formula  symmetry  system  theory  remark  result  measured
Mo2Ta2O11  R-3m  -  MACE-MPA-0+D3(BJ) (machine-learned potential)  -  mean atomic volume 16.8 Å³ per atom  -
α-sodium hydroxide  -  biaxially strained by +4.5% in the (001) plane  DFT (r2SCAN)  -  a-axis length 3.521 Å; lattice constant b 11.45 Å; c-axis length 3.319 Å; mass density 1.986 g cm⁻³; nearest-neighbor distance averaged over all atoms 1.406 Å; maximum first-shell Na–neighbour separation r_max 3.034 Å  NaOH (alpha, orthorhombic, Cmcm): a = 3.404 Å (300 K, Cmcm setting, synchrotron powder X-ray diffraction, on the paper's own axes); unstrained NaOH (Cmcm): density 2.03 g/cm³
α-Si3N4  P31c  -  DFT-PBE  -  lowest zone-center optical phonon frequency (negative if imaginary) 194.2 cm⁻¹; average electronic part of the relative permittivity 4.295  Si3N4 (phase not stated): electronic permittivity 4
low quartz (silica)  -  -  HSE06@PBE  -  calculated minimum direct energy gap 7.834 eV  SiO2 (P42/mnm): optical gap 8.75 eV (single crystal, 290 K, optical absorption threshold)
Mg7S4Se3  R3m  -  PET-MAD-S 1.6+D3(BJ) (machine-learned potential)  -  GH 18.67 GPa; VRH Young's modulus 50.25 GPa; elastic modulus C11 82.09 GPa; elastic modulus C12 44.75 GPa; elastic modulus C13 36.91 GPa; elastic modulus C33 86.71 GPa  -
AlSb  Cmcm  -  DFT-PBE  doubtful: it includes the strain energy of another functional's geometry  formation energy 0.06 eV atom⁻¹  AlSb (F-43m): formation enthalpy -12.034 kcal/mol (298 K)
ordered Mg0.5Cd0.5CoO2  Pm  -  DFT-PBEsol  -  average distance from the Co site to its 4 nearest neighbors 1.951 Å  -
Ge3Sn  Cm  -  PW91  doubtful: it includes the strain energy of another functional's geometry  formation energy 0.03 eV atom⁻¹  -
tin monosulfide (SnS)  P6_3/mmc  -  DFT (LDA)  -  mean atomic volume 23.4 Å³ per atom  SnS (Pnma): volume 24.54 Å³/atom (diffraction)
PbCu2O2  C2/c  biaxially strained by -2.25% in the (001) plane  DFT-PBE  -  maximum first-shell Cu–neighbour separation r_max 1.876 Å; strain component in the direction normal to (001) 2.159 %  -
Al3Ge2  P4/mbm  -  DFT-PBE  -  a-axis length 7.732 Å; c-axis length 3.037 Å; mass density 4.137 g cm⁻³; nearest-neighbor distance averaged over all atoms 2.739 Å  -
Mo2WN3  P-6m2  -  PET-MAD-S 1.6 (machine-learned potential)  -  bulk elastic modulus 307 GPa  -
Ta2WNbS3Te3Se2  P3m1  biaxially strained by -2% in the (0001) plane  rVV10  -  strain component in the direction normal to (0001) 0.787 %  -
VNb2TaO10  Pm  +0.75% [100] uniaxial strain  PBE+D3(BJ)  doubtful  average electron effective mass 1.47 mₑ  -
AgMg2GaSe4  Pmn21  +3.6% biaxial strain in the (010) plane, other dimensions held  optB86b-vdW  -  harmonic mean of the directional hole effective masses 0.438 mₑ  -
Nb2CN  P-3m1  ordered P-3m1 structure with 25% unlike-atom pairs  PET-OMat-S (machine-learned potential)  -  total energy minus that of the P-3m1 configuration in which 8% of pairs are unlike -16.82 meV per atom  -